DFT results

Formula & Space group & System & Functional & Result & lab value \\
\hline
β-F$_2$Sn & - & - & DFT-PBEsol & lattice constant a 4.801 Å; lattice constant b 5.232 Å; lattice constant c 8.190 Å; density 5.060 g/cm³; mean distance to the nearest neighbour 2.126 Å; shortest distance between two atoms 2.121 Å & a = 4.989, b = 5.139, c = 8.478 Å (powder, diffraction, on the paper's own axes); F2Sn (monoclinic, C2/c): density = 4.87 g/cm³ (293 K) \\
YScSi2O7 & C2 & N substituting for O (site 4 of 4), 4.76% N & DFT-PBEsol & lattice constant a 6.672 Å; lattice constant b 8.731 Å; lattice constant c 4.715 Å; mean distance from the doped site to its nearest neighbour 1.707 Å; change in volume per atom 0.915 % & - \\
Hf$_3$Se$_7$TaTe & P3m1, trigonal & - & rVV10 & lattice constant a 3.749 Å; lattice constant c 25.25 Å & - \\
RuIrO$_4$ (ruthenium iridium oxide) & P$\bar{4}$2$_1$m, tetragonal & Bi substituting for Ru, 1 in 4 & DFT (r2SCAN) & lattice constant a 4.561 Å; lattice constant c 6.386 Å; mean distance from the doped site to its 6 nearest neighbours 2.127 Å; change in volume per atom 4.535 % & - \\
2H-S$_2$Sn & P$\bar{3}$m1, trigonal & - & rVV10 & lattice constant a 3.742 Å; lattice constant c 5.836 Å; density 4.290 g/cm³; mean distance to the nearest neighbour 2.624 Å; mean spacing of the layers 5.836 Å & a = 3.65, c = 5.9 Å (1T layered), density = 4.5 g/cm³ (hexagonal) \\
Zn2SSe & R3m & In substituting for Zn (next to 3 S and 1 Se), 1 in 14 & DFT-PBEsol & lattice constant a 3.939 Å; lattice constant c 19.12 Å; mean distance from the doped site to its 4 nearest neighbours 2.658 Å; change in volume per atom 3.081 % & - \\
cubic BN & - & Zn substituting for B, 6.25% Zn & DFT-PBE & lattice constant a 3.686 Å; mean distance from the doped site to its 4 nearest neighbours 1.849 Å; change in volume per atom 5.188 % & - \\
Mo2SeTe3 & P21/m & As substituting for Te (site 1 of 3), 8.33% As & rev-vdW-DF2 & lattice constant a 6.013 Å; lattice constant b 3.471 Å; lattice constant c 13.60 Å; mean distance from the doped site to its 3 nearest neighbours 2.546 Å; change in volume per atom -2.442 % & - \\